DFT results

Q: What does DFT-PBEsol give for Sc_Zr (next to 2 C and 4 N) in tetragonal Zr2CN in P4/mmm (1 in 16)?
A: The lattice constant a is 3.259 Å, the lattice constant c is 4.602 Å, the mean distance from the doped site to its 6 nearest neighbours is 2.304 Å and the change in volume per atom is -0.245 %.

Q: What does DFT-r2SCAN give for a (110)-oriented orthorhombic ordered MnGa0.5Al0.5 surface in Pmmm (10.9 Å film) (remark: doubtful)?
A: The density of states at the Fermi level is 0.615 states/eV per atom and the spin polarisation near the Fermi level is -26.95 %.

Task: estimate the DFT-PBEsol result for a (10-10)-oriented hexagonal Re2Hf surface in P63/mmc (13.6 Å film).
Answer: surface energy 3.08 J/m²

Task: estimate the DFT-PBEsol result for BaCuF4 in Cmc21.
Answer: volume 14.3 Å³ per atom
Experiment gives it a volume of 14.46 Å³/atom (diffraction).

Q: What does MACE-MPA-0+D3(BJ) (machine-learned potential) give for a free-standing 2D crystal of monoclinic ordered Hf0.5Ti0.5S2 in P2/m (2 layers)?
A: The cleavage energy is 0.42 J/m².

Task: estimate the DFT-r2SCAN result for vanadium replacing Pt in vacancy-ordered double perovskite cesium hexabromoplatinate (1 in 4).
Answer: net spin moment of the cell 0.997 μB and largest spin moment on one atom 1.214 μB

Q: What does DFT-PBE give for tetragonal titanium nitride in I4/mmm (under +2.25% of biaxial strain in the (001) plane)?
A: The density of states within about 0.4 eV of the Fermi level is 0.455 states/eV per atom.

Task: estimate the HSE06@PBE result for rhombohedral LuCsS2 in R-3m.
Answer: theoretical band gap 3.07 eV

Q: What does PBE+D3(BJ) give for a sheet of WMoTe4 in Cm (2 layers) (remark: doubtful)?
A: The electron affinity is 3.74 eV.

Task: estimate the DFT-PBEsol result for Ga3AlO6 in R3.
Answer: formation energy -2.25 eV per atom

Q: What does optB88-vdW give for the (110) surface of TiZrN2 in P4/mmm (8.8 Å film)?
A: The density of states within about 0.2 eV of the Fermi level is 0.448 states/eV per atom.

Task: estimate the DFT-PBE result for orthorhombic Pb8AuPd in C222.
Answer: theoretical band gap 0.00 eV

Q: What does DFT-r2SCAN give for the (010) surface of SnSiO4 in Cmmm (6.5 Å film)?
A: The ionization potential is 7.88 eV.

Task: estimate the DFT (LDA) result for a (001)-oriented rock-salt niobium carbide surface (8.9 Å film).
Answer: mean distance to the nearest neighbour 2.123 Å, distance between the film's outermost nuclei 6.705 Å and shortest distance between two atoms 2.031 Å

Q: What does PBE+D3(BJ) give for a free-standing 2D crystal of monoclinic ordered Hf0.5Zr0.5SeTe in P2/m (2 layers)?
A: The mean distance to the nearest neighbour is 2.742 Å, the height between the outermost atoms is 10.23 Å and the mean spacing of the layers is 6.452 Å.

Q: What does DFT-PBEsol give for a thin (111)-oriented layer of cobalt (about 8 Å thick, with Au for the outermost Co)?
A: The density of states within about 0.2 eV of the Fermi level is 0.399 states/eV per atom, the spin polarisation near the Fermi level is -36.56 % and the largest spin moment on one atom is 1.728 μB.

Q: What does r2SCAN+SOC give for a (0001)-oriented hexagonal Pt3Pa surface in P63/mmc (5.0 Å film)?
A: The work function is 4.80 eV.

Q: What does revPBE give for monoclinic ordered AlP0.125As0.875 in Cm?
A: The formation energy is -0.51 eV per atom.

Task: estimate the rev-vdW-DF2 result for a free-standing 2D crystal of monoclinic ordered GaTe0.25Se0.25S0.5 in Cm (1 layer).
Answer: formation energy -0.50 eV per atom

Task: estimate the DFT-PBE result for neutral V_O in tetragonal ordered Li3OCl0.5Br0.5 in P4/mmm (30-atom cell).
Answer: mean outward shift of the defect site's first shell of neighbours 0.093 Å and largest shift of a host atom 0.115 Å

Q: What does DFT-PBE give for the (100) surface of CaN2 in I4/mmm (10.6 Å film)?
A: The density of states within about 0.2 eV of the Fermi level is 0.453 states/eV per atom.

Q: What does DFT-PBEsol give for triclinic ordered Al0.75Ga0.25Te0.25Se0.25S0.5 in P1?
A: The formation energy is -0.56 eV per atom.

Task: estimate the DFT-r2SCAN result for a (001)-oriented monoclinic ordered CoGe0.5Si0.5 surface in P21 (13.5 Å film).
Answer: surface energy 2.00 J/m²

Q: What does DFT-PBE give for the (001) surface of rock-salt BaSe in Fm-3m (13.3 Å film)?
A: The ionization potential is 4.24 eV.
When BaSe (cubic, Fm-3m) is measured, the ionisation energy is 4.7 eV (298 K, photoelectric threshold).